Computed values

K₂PtC₂ [No. 164], uniaxially strained by +3% along [112̄0] by DFT-r2SCAN -> mean transverse normal strain -0.774 %
Pt₃Ni₄ [No. 12], alternating spin-up and spin-down (010) planes by DFT-PBE -> total magnetic moment per atom 0.00 μB/atom
RuO₂ [No. 136] by DFT-r2SCAN -> density of states within about 0.2 eV of the Fermi energy 0.491 states/eV per atom
Sr2HfRuO6 [C2/m] by DFT-r2SCAN -> density of states within about 0.2 eV of the Fermi energy 0.271 states/eV per atom, spin polarization ratio near the Fermi energy -100 %, highest spin moment of any atom 1.475 Bohr magnetons
Na₂ZnPbO₄ [No. 119], 3 GPa by MACE-MPA-0 (machine-learned potential) -> K_0 95 GPa
Hf₃N₄ [No. 220] by GLLB-SC -> calculated minimum direct band gap 3.759 eV [experiment: Hf3N4 (cubic Th3P4 type, I-43d): band gap = 1.8 eV (nearly direct; spectroscopy combined with theory, soft X-ray spectroscopy)]
GaBAs₂ [No. 160], at the lattice parameters of GaBP₂ by DFT-PBE (remark: without LO-TO splitting) -> ω_max(Γ) 711 cm⁻¹
WTe2, sheet, +1.6% uniaxial strain in its plane, at right angles to a shortest lattice vector, other dimensions held by DFT-PBEsol -> strain energy E_s 2.494 meV atom⁻¹, in-plane uniaxial stress (+ tensile, − compressive) 1.495 N/m
half-Heusler HfNiPb by DFT-PBE -> mean atomic volume 20.1 A^3/atom
FeNbS₄ [No. 65] by DFT-PBE -> theoretical density 4.237 g/cm^3, mean NN distance 2.297 angstrom, unit cell dimension a 7.883 angstrom, lattice parameter b 8.118 angstrom, unit-cell parameter c 3.392 angstrom, average distance from the Nb site to its 6 nearest neighbors 2.445 angstrom
Zr₄Al₃C₆ [No. 194], under uniaxial strain of +3% in the [0001] direction, other dimensions fixed by AM05 -> density of states within about 0.4 eV of the Fermi energy 0.103 states/eV per atom
Ge₃Si₇ [No. 44], 4 GPa by PBEsol0 -> calculated minimum direct band gap 1.510 eV
Co₂NiCu [No. 25] by PW91 -> density of states within about 0.2 eV of the Fermi energy 1.008 states/eV per atom, mean Fermi velocity ⟨v_F⟩ 2.686 10⁵ m/s, spin polarization ratio near the Fermi energy -68.97 %, highest spin moment of any atom 1.656 Bohr magnetons
SiC [No. 194], under uniaxial strain of +2% in the [112̄0] direction, other dimensions fixed by CHGNet 0.3.0 (machine-learned potential) -> strain energy E_s 4.673 meV atom⁻¹, uniaxial tensile stress (negative in compression) 9.690 GPa
Mn₂Ge₂Se₃Te [No. 6], under uniaxial strain of -2.4% in the [100] direction, other dimensions fixed by DFT (LDA) -> density of states within about 0.2 eV of the Fermi energy 0.378 states/eV per atom, spin polarization ratio near the Fermi energy -9.23 %, highest spin moment of any atom 4.064 Bohr magnetons
SnSi₄Ge₅ [No. 82], uniaxially strained by -1% along [001] by DFT-r2SCAN -> effective mass of electrons 0.26 m_0
Pt2Mo-type VNi₂ [No. 71], uniaxially strained by -2% along [100] by MEAM (force field) (remark: doubtful: it relaxed to a cell whose proportions differ from the given one's by over 8%) -> mean atomic volume 12.0 A^3/atom [experiment: unstrained VNi2 (Immm): volume = 11.57 Å³/atom (diffraction)]
Ni [Fm-3m] by DFT-PBEsol -> Fermi-level density of states 1.683 states/eV per atom, mean Fermi velocity ⟨v_F⟩ 2.875 10⁵ m/s, spin polarization ratio near the Fermi energy -80.48 %, highest spin moment of any atom 0.616 Bohr magnetons [experiment: ordered moment = 0.6 μB (for Ni, reduced to saturation at 0 K)]
BaLa₂ZrO₆ [No. 14], uniaxially strained by -3% along [010] by DFT-HSE06 -> calculated minimum direct band gap 3.812 eV
Zn₂SSe [No. 186], (0001)-plane biaxial strain: +3% by WC -> calculated E_gap 1.14 eV
CsNaOs₄O₁₂ [No. 119] by DFT-PBE -> density of states within about 0.4 eV of the Fermi energy 0.540 states/eV per atom
Zr₃Ni₃Sb₄ [No. 220] by DFT-r2SCAN (remark: without LO-TO splitting) -> ω_max(Γ) 273 cm⁻¹
WNiSi [No. 38], 6 GPa by DFT-PBE -> density of states within about 0.4 eV of the Fermi energy 0.580 states/eV per atom
Sr₃CaMn₄O₁₂ [No. 5] by PBE+U -> mean atomic volume 11.5 A^3/atom
B2 RuAl [Pm-3m], -2.4% uniaxial strain along [110] by DFT-r2SCAN -> calculated E_gap 0.00 eV [experiment: unstrained RuAl (Pm-3m): band gap = 0 eV (metallic, no gap)]
TiMoSi [No. 156] by DFT-PBEsol -> density of states within about 0.2 eV of the Fermi energy 0.623 states/eV per atom, mean Fermi velocity ⟨v_F⟩ 3.143 10⁵ m/s, unscreened plasma energy averaged over polarisation directions 3.815 eV, bare in-plane plasma frequency ω_p,ab 3.801 eV, Drude plasma energy ħω_p along the c axis 3.844 eV, directionally averaged resistivity–mean free path product 14.51 10⁻¹⁶ Ω m²
NbCoTe2, sheet, +2% biaxial strain in its plane by DFT-PBEsol -> mean NN distance 2.530 angstrom, out-of-plane distance between the outermost atoms 4.603 angstrom, shortest center-to-vertex distance in the Co coordination polyhedron 2.463 angstrom, maximum first-shell Co–neighbour separation r_max 2.906 angstrom
Rb₂AuGaBr₆ [No. 225] by DFT-PBE (remark: doubtful: it includes the strain energy of another functional's geometry) -> E_form -1.10 eV per atom
GeSi₃O₈ [No. 5], under biaxial strain of -2.4% in the (100) plane, other dimensions fixed by HSE06@PBE -> calculated E_gap 6.76 eV
LiCaZn₂ [No. 216] by DFT-r2SCAN (remark: doubtful: it includes the strain energy of another functional's geometry) -> E_form -0.14 eV per atom
Hf₂SnGeO₈ [No. 71], under uniaxial strain of +2.4% in the [100] direction, other dimensions fixed by SevenNet-l3i5+D3(BJ) (machine-learned potential) -> strain energy E_s 8.746 meV atom⁻¹, uniaxial tensile stress (negative in compression) 9.697 GPa
In₃Ga₃P₅As [No. 156] by DFT-PBE -> second-order elastic constant C44 31.53 GPa